First-principles data

Na₂Mn₂O₃F₂ [C2/m, monoclinic] | PBE+U | average volume per atom 16.2 Å^3/atom
NbTi3Si4 [Pmmm] | PET-MAD-S 1.6 (machine-learned potential) | average volume per atom 14.8 Å^3/atom
1T-TiSe2 [P-3m1], +1.5% biaxial strain in the (0001) plane | LDA | average volume per atom 20.5 Å^3/atom; vs experiment: unstrained TiSe2 (P-3m1): volume = 21.80 Å³/atom (diffraction)
ordered Hf₀.₅Zr₀.₅S₂ [P3̄m1, trigonal] | SevenNet-l3i5+D3(BJ) (machine-learned potential) | average volume per atom 21.8 Å^3/atom
Sc₂AlN₃ [P3̄m1, trigonal] | PBEsol | average volume per atom 10.2 Å^3/atom
CoNiSn₂ [Pmm2, orthorhombic] | PBEsol | average volume per atom 16.0 Å^3/atom
MoSn₂S₆ [C2/m, monoclinic] | rev-vdW-DF2 | average volume per atom 21.5 Å^3/atom
InBNP [P6̄m2, hexagonal] | LDA | average volume per atom 16.7 Å^3/atom